{"compound": "HfMgZr₂", "space_group": "#25", "method": "SCAN", "remark": "doubtful", "mean Fermi velocity ⟨vF⟩ [10⁵ m/s]": 2.023}
{"compound": "MgYLuO4", "space_group": "I4mm", "method": "PBE0@PBE", "calculated smallest direct gap [eV]": 5.974}
{"compound": "GaIn₂O₆Sc", "space_group": "#146", "system": "-1.2% biaxial strain in the (0001) plane", "method": "LDA", "strain energy per atom [meV per atom]": 3.769, "⟨σ∥⟩ (tension positive) [GPa]": -4.444}
{"compound": "Ga₄S₂SeTe", "space_group": "#156", "method": "SevenNet-l3i5+D3(BJ) (machine-learned potential)", "second-order elastic constant C44 [GPa]": 4.54}
{"compound": "Sc2GeSiO7", "space_group": "Cm", "method": "PBE", "unit cell dimension a [Å]": 6.563, "unit cell dimension b [Å]": 8.690, "unit-cell edge length c [Å]": 4.863, "volumetric mass density [g cm⁻³]": 3.716, "average nearest-neighbor distance ⟨dNN⟩ [Å]": 1.764, "angle between the a and c axes of the conventional cell [deg]": 102.8}
{"compound": "MoW₃", "space_group": "#40", "method": "PBEsol", "V/N [A^3/atom]": 15.7}
{"compound": "Hf₄Ni₃P₈", "space_group": "#115", "method": "PBE", "volumetric mass density [g cm⁻³]": 8.439, "average nearest-neighbor distance ⟨dNN⟩ [Å]": 2.449, "unit cell dimension a [Å]": 3.586, "unit-cell edge length c [Å]": 17.41, "mean first-shell distance ⟨R⟩ for the Hf site [Å]": 2.779}
{"compound": "Mo₂Ta₂W", "space_group": "#107", "method": "PET-OMat-S (machine-learned potential)", "V/N [A^3/atom]": 16.7}
{"compound": "O₆Sb₂W", "space_group": "#41", "system": "-2% biaxial strain in the (010) plane", "expt.": "unstrained O6Sb2W (P-1): volume = 14.04 Å³/atom (295 K, diffraction)", "method": "PET-OMat-S (machine-learned potential)", "remark": "doubtful: it relaxed to a cell whose proportions differ from the given one's by over 8%", "V/N [A^3/atom]": 14.1}
{"compound": "Ca₂Cl₂O₂Zn", "space_group": "#139", "system": "at 15 GPa", "method": "PBEsol", "average electron effective mass [m_e]": 0.51}
{"compound": "GaN", "space_group": "P63/mmc", "expt.": "GaN (wurtzite, P63mc): electronic permittivity = 5.47 (300 K), refractive index = 2.33 (visible range)", "method": "PBEsol", "mean electronic dielectric constant ε∞": 8.450, "mean long-wavelength refractive index": 2.907, "signed birefringence (nε − nω)": 0.113}
{"compound": "CuF₈Rb₄V", "space_group": "#123", "method": "PBE+U", "V/N [A^3/atom]": 17.9}
{"compound": "fcc Rh", "system": "at 10 GPa", "method": "WC", "electronic DOS in a window of about ±0.2 eV centered on the Fermi energy [states/eV per atom]": 1.237, "mean Fermi velocity ⟨vF⟩ [10⁵ m/s]": 6.379}
{"compound": "CdMgSe₂", "space_group": "#43", "method": "PBEsol", "V/N [A^3/atom]": 27.1}
{"compound": "C₅NbTa₄", "space_group": "#166", "method": "LDA", "electronic DOS in a window of about ±0.2 eV centered on the Fermi energy [states/eV per atom]": 0.341}
{"compound": "Mg3Cd3Zn2S8", "space_group": "C2/m", "method": "PBE", "harmonic mean of the directional hole effective masses [m_e]": 0.552}